With PBEsol, we obtain for tetragonal SnTiPb2O6 (I4mm) a lowest optical phonon at the zone centre (negative if imaginary) of -68.86 cm⁻¹, a mean electronic relative permittivity of 6.838, a long-wavelength refractive index (mean over directions) of 2.615 and a birefringence (extraordinary less ordinary index) of -0.037.
Measurements on unstrained CaS (Fm-3m) find a highest zone-centre phonon of 229 cm⁻¹ (single crystal, infrared reflection). Calculations on rock-salt CaS (Fm-3m) (+1.5% biaxial strain in the (001) plane) with PBE (remark: without LO-TO splitting) yield a highest zone-center phonon frequency of 227 cm⁻¹.
With PBEsol, we obtain for rhombohedral V2Ti4HfN7 (R3m) a volume of 9 Å³ per atom.
With PBEsol, we obtain for monoclinic TaLaBa2O6 (C2/m) (remark: doubtful) a hole mass (harmonic mean over directions) of 1.555 m_e.
With PET-MAD-S 1.6 (machine-learned potential), we obtain for tetragonal PdTaGe (P4/nmm) a volume of 17 Å³ per atom.
Calculations on cubic SnCuNi2 (Fm-3m) (ε_[111] = +2.4%, uniaxial) with PBEsol+SOC yield a density of states within about 0.2 eV of the Fermi level of 0.581 states/eV per atom and a mean Fermi velocity of 5.850 10⁵ m/s.
With r2SCAN, we obtain for a sheet of WMoSe3Te a calculated band gap of 1.4 eV.
With PET-OMat-S (machine-learned potential), we obtain for Cu3TaTe4 (P-43m) a lowest optical phonon at the zone centre (negative if imaginary) of 55.19 cm⁻¹.